Simulation summary

We ran HSEsol on monoclinic Cd2SO4 [P2/c] and found that its computed band gap is 2.54 eV. We ran PBEsol+U on a sheet of CrOCl (+0.5% uniaxial strain in its plane, at right angles to a shortest lattice vector) and found that its net magnetic moment μ is 1.00 μB/atom. We ran PBEsol+DMFT on cubic TaCo4Cu [F-43m] ((001) in-plane biaxial strain of +4.5%) and found that its largest screened d-shell local moment in the paramagnetic phase is 0.420 μB, its highest instantaneous on-site magnetic moment of the d electrons is 1.492 μB and its quasiparticle mass enhancement is 1.709. We ran PET-OMAD-S (machine-learned potential) on rhombohedral SrY4Se5 [R-3m] and found that its incompressibility is 73 GPa. When orthorhombic Ta5Ru [Cmmm] (sheared by +4.5% between the [010] and [100] axes) is calculated with r2SCAN meta-GGA, the mean distance to the closest neighbouring atom is 2.721 Å, the distance from tantalum to the closest atom in its first coordination shell is 2.708 Å and the longest Ta–X distance (X = first-shell neighbor) is 3.331 Å. We ran AM05 on monoclinic Mg3La2LuN3O3 [C2/m] (remark: doubtful: it includes the strain energy of another functional's geometry) and found that its ΔH_f is -1.99 eV atom⁻¹. We ran r2SCAN meta-GGA on Mg4Pt2PdAg [R-3m] and found that its ΔH_f is -0.70 eV atom⁻¹. When trigonal LaMnSbO6 [P312] ((0001) in-plane biaxial strain of +2%) is calculated with GGA-PBEsol, the V/N is 13.3 Å³/atom. We ran PET-OMAD-S (machine-learned potential) on hafnon (HfSiO4) (+1.5% strain applied along the [110] axis) and found that its V/N is 10.8 Å³/atom. Measurements on unstrained HfSiO4 (I41/amd) find a volume of 10.73 Å³/atom (diffraction). When orthorhombic Sn5STe4 [Imm2] ((100) in-plane biaxial strain of +3%) is calculated with N12, the V/N is 32.3 Å³/atom. When trigonal HfMn3Li8 [P3m1] is calculated with r2SCAN meta-GGA (remark: not the ground state), the net magnetic moment μ is 1.02 μB/atom. We ran MACE-MPA-0 (machine-learned potential) on tetragonal AgAlPbTe4 [I-4] (remark: without LO-TO splitting) and found that its highest phonon wavenumber at q = 0 (without LO–TO splitting) is 277 cm⁻¹. When cubic LiVPtHg [F-43m] is calculated with GGA-PBEsol, the effective mass of electrons is 0.47 m₀. When rhombohedral Bi3PTe6 [R3m] is calculated with DFT-LDA, the computed band gap is 0.20 eV. When pyrite-type GeN2 (-3% strain applied along the [111] axis) is calculated with r2SCAN meta-GGA, the effective mass of electrons is 0.52 m₀. When CdSr2MnO5 [Immm] is calculated with PBEsol+SOC (remark: not the ground state), the computed band gap is 0.24 eV. We ran r2SCAN meta-GGA on monoclinic Lu3ScGe4 [Cm] ((010) in-plane biaxial strain of -2%) (remark: doubtful) and found that its ΔE vs. the undeformed cell is 10.86 meV/atom. We ran SevenNet-0 (machine-learned potential) on Cs3NaNb4O12 [Im-3m] and found that its G_Hill is 101.6 GPa, its Hill Young's modulus E_H is 254.5 GPa, its elastic constant C11 is 332.9 GPa, its elastic constant C12 is 90.64 GPa, its elastic constant C44 is 90.28 GPa and its Poisson's ratio (Hill) is 0.253. When CrWNi10 [Cm] is calculated with r2SCAN meta-GGA, the density of states within about 0.4 eV of the Fermi energy is 1.153 states/eV per atom, the spin polarization near the Fermi level is -31.86 % and the largest local spin magnetic moment μ_spin is 2.127 μB. We ran WC on tetragonal La2CrCu3P4 [P-4m2] and found that its V/N is 16.6 Å³/atom. When cubic Pt3Al [Pm-3m] ((111) in-plane biaxial strain of -1%) is calculated with v2-sregTM, the computed band gap is 0.00 eV. We ran GGA-PBEsol on hexagonal Ti4CdSiC2 [P-6m2] (using the Ti4InSiC2 cell parameters) and found that its incompressibility is 147 GPa. When orthorhombic BaAg2SiS3Se [Cmc21] is calculated with MACE-MPA-0 (machine-learned potential), the ω_max(Γ) of the simulation cell is 484.1 cm⁻¹ and the energy per atom referenced to the Cm atomic arrangement is -0.209 meV/atom. We ran PBEsol+SOC on RuCoCuAl [P4mm] (+3% shear strain between [001] and [110]) and found that its net magnetic moment μ is 0.39 μB/atom.